Calculated properties

With rVV10, we obtain for Si$_{2}$H$_{7}$NS in Cc ((001) plane strained biaxially by -0.75%) (remark: doubtful: the cells may differ in a second way, such as a distortion that only some of them made, so their differences needn't come from the stated change) a V/N of 12.0 Å³/atom.

With PET-OMat-S (machine-learned potential), we obtain for KNiO6I in P312 a V/N of 15.0 Å³/atom.

Calculations on C$_{8}$H$_{6}$N$_{2}$O$_{2}$S$_{4}$ in P$\bar{1}$ (external pressure of 1.5 GPa) with r2SCAN+D3(BJ) yield a V/N of 11.2 Å³/atom. As measured, C8H6N2O2S4 (P-1) at ambient pressure has a volume of 12.81 Å³/atom (298 K, diffraction).

Calculations on C$_{20}$H$_{16}$Br$_{2}$ in P$\bar{1}$ (external pressure of 4.5 GPa) with PET-OMat-S+D3(BJ) (machine-learned potential) yield a V/N of 8.4 Å³/atom. Experiment gives C20H16Br2 (P-1) at ambient pressure a volume of 10.60 Å³/atom (133 K, diffraction).

Calculations on MgCuNiIn in F-43m with PBEsol yield a V/N of 14.8 Å³/atom.

With HSE06, we obtain for Ta2SnO6 in C2/c (+1% uniaxial strain along [010]) a V/N of 13.0 Å³/atom. Measurements on unstrained Ta2SnO6 (Cc) find a volume of 12.85 Å³/atom (diffraction).

Calculations on BiNbO$_{4}$ in C2/c with r²SCAN yield a V/N of 13.2 Å³/atom. In the lab, BiNbO4 (P-1) shows a volume of 13.55 Å³/atom (diffraction).

Calculations on K2CaI4 in I4/mmm with TPSS yield a V/N of 49.2 Å³/atom.

Calculations on TaCo$_{6}$Al$_{5}$ in Cmmm with PET-OMat-S (machine-learned potential) yield a V/N of 12.2 Å³/atom.

With GFN1-xTB (tight binding), we obtain for Pd$_{8}$Te in I4/mmm a V/N of 15.7 Å³/atom.

With r²SCAN, we obtain for Mo$_{4}$IrRhAl$_{6}$ in P$\bar{3}$m1 a V/N of 14.5 Å³/atom.

With HSE06, we obtain for scheelite LuNbO4 in I41/a (+2.4% biaxial strain in the (001) plane) a V/N of 12.4 Å³/atom.